compound; symmetry; case; functional; remark; result; experiment
Rb2K2BeAsP; R3m; -2% uniaxial strain along [11-20]; r²SCAN0; -; calculated energy gap 2.3 eV; -
Na2In2OSe3; C2; on the lattice of Na2Ga2OSe3; MACE-MPA-0+D3(BJ) (machine-learned potential); -; lowest zone-center optical phonon frequency (negative if imaginary) 46.91 cm⁻¹; -
1T-CoTe2; -; -; HSE06 hybrid DFT; -; mean atomic volume 23 Å³/atom; CoTe2 (Pnnm): volume = 21.60 Å³/atom (diffraction)
BeHg3S2Se2; Fmm2; +1% biaxial strain in the (001) plane; r²SCANh; -; "calculated min. direct gap 1.081 eV; energy relative to the unstrained structure 0.910 meV per atom; average in-plane stress (tensile positive) 0.606 GPa"; -
CsCl-type LuHg; -; -; GGA-PBEsol; without LO-TO splitting; highest-frequency Γ mode without LO–TO splitting 87 cm⁻¹; -
Ca2Mg3Pd2; C2/m; -; r²SCAN+rVV10; -; E_f -0.5 eV atom⁻¹; -
InAuI2; C2/m; -; r2SCAN meta-GGA; -; directionally averaged hole effective mass (harmonic mean) 0.241 m_e; -
anticotunnite Li2O; -; +1% uniaxial strain along [010]; r2SCAN meta-GGA; -; "lowest zone-center optical phonon frequency (negative if imaginary) 157.2 cm⁻¹; mean electronic dielectric constant ε_∞ 2.868; polarization-averaged long-wavelength refractive index 1.693"; "unstrained Li2O (Fm-3m): electronic permittivity = 2.68 (infrared reflectivity); unstrained Li2O (antifluorite (C1), Fm-3m): refractive index = 1.644 (at 589 nm)"
Ga4S4TeSe; Imm2; -; DFT-LDA; doubtful; directionally averaged hole effective mass (harmonic mean) 0.534 m_e; -
Li3Nb2VCo3Al3; Imm2; -; r2SCAN meta-GGA; doubtful; directionally averaged hole effective mass (harmonic mean) 0.405 m_e; -
Ca2Os2Ge2C; C2/m; +1.2% shear strain between [010] and [001]; PET-OMAD-S (machine-learned potential); -; lowest zone-center optical phonon frequency (negative if imaginary) 103.7 cm⁻¹; -
Cd2CuInSe4; Cm; -; GGA-PBEsol; -; max. Γ phonon freq. (computed cell) 202.4 cm⁻¹; -
ordered Rb0.8Na0.2H; R-3m; -; HSE06 hybrid DFT; -; calculated min. direct gap 3.947 eV; -
HfCo3Zn2; P4/mmm; on the lattice of VCo3Zn2; r2SCAN meta-GGA; -; lowest zone-center optical phonon frequency (negative if imaginary) 114.8 cm⁻¹; -
alpha-AgGaO2; -; -1% biaxial strain in the (0001) plane; r2SCAN meta-GGA; -; "unit-cell edge length a 2.961 Å; c-axis lattice parameter 18.70 Å; density 7.352 g cm⁻³; avg. NN distance r_NN 2.017 Å; distance from gallium to the closest atom in its first coordination shell 1.989 Å; longest Ga bond length in the first coordination shell 1.989 Å"; unstrained AgGaO2 (3-layer polytype, R-3m): a = 2.989, c = 18.534 Å (powder)
MoGeSi; I4mm; -; MACE-MPA-0 (machine-learned potential); without LO-TO splitting; highest-frequency Γ mode without LO–TO splitting 317 cm⁻¹; -
LaH2I; P-3m1; +5.4% shear strain between [11-20] and [0001]; PET-MAD-S 1.6+D3(BJ) (machine-learned potential); without LO-TO splitting; highest-frequency Γ mode without LO–TO splitting 1027 cm⁻¹; -
La2Y3LiS8; P1; -; r2SCAN meta-GGA; -; calculated energy gap 2.3 eV; -
InGa2BSb3P; Cm; +1% biaxial strain in the (010) plane; CAM-B3LYP; -; mean atomic volume 26 Å³/atom; -
orthorhombic WSnO4; -; -; DD-RSH-CAM; -; calculated energy gap 2.7 eV; band gap = 1.7 eV (α, orthorhombic)
zinc-blende BeS; F-43m; +1.5% biaxial strain in the (110) plane; r2SCAN meta-GGA; -; "density 2.304 g cm⁻³; avg. NN distance r_NN 2.117 Å; distance from sulfur to the closest atom in its first coordination shell 2.117 Å; longest S bond length in the first coordination shell 2.137 Å; relative change in the (110) interplanar spacing -0.646 %"; unstrained BeS (cubic, F-43m): density = 2.36 g/cm³ (298 K)
AlNiF6; R-3; on the lattice of CrNiF6; r2SCAN meta-GGA; -; lowest zone-center optical phonon frequency (negative if imaginary) 130.8 cm⁻¹; -
LaGaOSeS; P21/m; -; HSE12s+SOC; -; mixing energy relative to LaGaOS2 and LaGaOSe2 in the Pbcm structure 8.153 meV per atom; -
CsMgBeCl5; P1; -; GGA-PBEsol; -; mean atomic volume 29 Å³/atom; -